Q: What does DFT-PBEsol give for Ge4S5Se3 [Cm]?
A: The average Ge-site bond length (6 nearest neighbors) is 2.470 Å.

Task: estimate the DFT-PBEsol result for Zr₃Hf₂O₁₀ [C2/m] (at the lattice parameters of Zr₃Ti₂O₁₀).
Answer: conduction-band effective mass 0.75 m0

Task: estimate the DFT-r2SCAN result for InBP₂ [P-4m2].
Answer: unit-cell edge length a 3.593 Å, lattice parameter c 11.05 Å, theoretical density 4.366 g/cm^3, mean nearest-neighbour (NN) spacing 2.223 Å, minimum distance from In to its nearest neighbors 2.458 Å and distance from In to its farthest first-shell neighbor 2.489 Å

Q: What does DFT-r2SCAN give for hafnium(IV) silicate [P-42₁m] (10 GPa)?
A: The average volume per atom is 9.6 Å³ per atom.
When HfSiO4 (I41/amd) at ambient pressure is measured, the volume is 10.73 Å³/atom (diffraction).

Q: What does AM05 give for Co₃Si₂ [P-6m2]?
A: The density of states within about 0.2 eV of the Fermi energy is 1.003 states/eV per atom, the spin polarisation in the vicinity of the Fermi level is -20.88 % and the maximum atom-resolved spin moment is 0.357 μ_B.

Q: What does DFT-r2SCAN give for Ba2TiNbO6 [P4/mmm] (remark: doubtful: it includes the strain energy of another functional's geometry)?
A: The formation energy from the elements is -3.32 eV/atom.

Q: What does PET-MAD-S 1.6 (machine-learned potential) give for In2Ga3AlSb6 [Cm]?
A: The average volume per atom is 31.0 Å³ per atom.

Task: estimate the SevenNet-l3i5 (machine-learned potential) result for AgIn [Pm] (-1.6% biaxial strain in the (001) plane).
Answer: strain energy E_s 1.241 meV atom⁻¹ and average in-plane stress (tensile positive) -0.575 GPa

Task: estimate the PBE+D3(BJ) result for In₃GaTeSe₃ [P3m1] (-1% strain applied along the [11-20] axis).
Answer: strain energy E_s 0.606 meV atom⁻¹ and uniaxial normal stress (compression negative) -0.592 GPa

Q: What does rSCAN give for GaAl [R-3m] (-3% isotropic strain within the (0001) plane) (remark: doubtful: the k-mesh, or the interpolation on it, may be too coarse)?
A: The strain energy E_s is 1.532 meV atom⁻¹ and the average in-plane stress (tensile positive) is -0.425 GPa.

Task: estimate the DFT-PBE result for DyCoB₄ [Pbam].
Answer: unit-cell edge length a 5.891 Å, lattice parameter b 11.41 Å and lattice parameter c 3.381 Å

Q: What does revPBE give for Mn3NiN [Pm-3m]?
A: The density of states within about 0.2 eV of the Fermi energy is 0.952 states/eV per atom, the spin polarisation in the vicinity of the Fermi level is -3.22 % and the maximum atom-resolved spin moment is 2.099 μ_B.

Q: What does DFT-PBEsol give for HfZrSi₂O₈ [Amm2] (1.5 GPa)?
A: The unit-cell edge length a is 3.610 Å, the lattice parameter b is 6.006 Å, the lattice parameter c is 11.79 Å, the theoretical density is 5.896 g/cm^3 and the mean nearest-neighbour (NN) spacing is 1.858 Å.

Q: What does PW91 give for a sheet of Zr2SnPtSe8?
A: The E_vac − E_CBM is 5.08 eV.

Q: What does DFT-PBEsol give for Si₆Ge₃CSn₂ [P1] (+3% isotropic strain within the (010) plane)?
A: The distance from C to its farthest first-shell neighbor is 2.099 Å and the lattice strain perpendicular to the (010) planes is -2.079 %.

Task: estimate the DFT-r2SCAN result for ScMn₂SbO₆ [Fm-3m] (remark: not the ground state).
Answer: maximum atom-resolved spin moment 4.699 μ_B
As measured, ScMn2SbO6 (R3) has an ordered moment of 4.62 μB (for Mn, 4 K, neutron powder diffraction).

Q: What does DFT-r2SCAN give for B2 ScAl?
A: The average volume per atom is 19.2 Å³ per atom.

Q: What does DFT (LDA) give for NiSi2 [Fm-3m] (remark: without LO-TO splitting)?
A: The highest optical phonon frequency at Γ is 334 cm⁻¹.

Q: What does MACE-MPA-0 (machine-learned potential) give for TiNb₂CN₂ [P-3m1]?
A: The formation energy from the elements is -1.10 eV/atom.

Task: estimate the WC result for TiV₂NbO₈ [Cmm2].
Answer: magnetic moment 0.25 Bohr magnetons per atom

Q: What does PBE+U give for BaCuCoF7 [C2]?
A: The average volume per atom is 13.8 Å³ per atom.

Q: What does HSE06@PBE give for In₅GaAs₂P₄ [P1]?
A: The calculated direct gap E_g,dir is 1.152 eV.

Task: estimate the rSCAN result for rutile-type tantalum(IV) oxide (9 GPa).
Answer: density of states within about 0.2 eV of the Fermi energy 0.358 states/eV per atom

Task: estimate the HSE06@PBE result for Ca₂MgF₆ [P-3m1].
Answer: calculated band-gap energy 8.48 eV

Q: What does DFT-PBE give for InSc3N4 [Pmm2]?
A: The lowest optical phonon frequency at Γ (imaginary shown as negative) is 82.36 cm⁻¹.

Q: What does SevenNet-l3i5 (machine-learned potential) give for Pt2Si [Pnma]?
A: The formation energy from the elements is -0.64 eV/atom.
Experiment gives Pt2Si (I4/mmm) a formation enthalpy of -213 kJ/mol (298 K).

Q: What does DFT-PBE give for magnesium metasilicate [Pnma]?
A: The relative total energy (P21/c phase taken as zero) is 214.6 meV atom⁻¹.

Q: What does DFT-PBEsol give for an atomically thin sheet of TiSnS₄ (remark: doubtful)?
A: The E_vac − E_F is 6.28 eV.

Task: estimate the SevenNet-0 (machine-learned potential) result for HfZr₃N₄ [C2/m].
Answer: average volume per atom 12.2 Å³ per atom

Task: estimate the MACE-MPA-0 (machine-learned potential) result for Mg₂SnGeO₆ [R3].
Answer: average volume per atom 10.9 Å³ per atom

Q: What does DFT (LDA) give for TiTaVN₃ [Imm2]?
A: The density of states within about 0.2 eV of the Fermi energy is 0.573 states/eV per atom.

Task: estimate the DFT-PBEsol result for NiPd [P-6m2] (remark: without LO-TO splitting).
Answer: highest optical phonon frequency at Γ 262 cm⁻¹